Computed values

crystal & symmetry & system & method & remark & cell volume per atom [Å^3/atom] & expt. \\
\hline
FePSe & Pmn21, No. 31 & - & HISS & doubtful: it relaxed to a cell whose proportions differ from the given one's by over 8% & 15.4 & - \\
SiH3I & Pmn21, No. 31 & at 1.5 GPa & HSE06+D3 & - & 17.5 & SiH3I (P21/c) at ambient pressure: volume 19.59 Å³/atom (diffraction) \\
Ir2CoNi & C2/m, No. 12 & - & HSE06 & - & 13.2 & - \\
NaMgSb & P4/nmm, No. 129 & - & LDA & - & 26.2 & volume 27.57 Å³/atom (diffraction) \\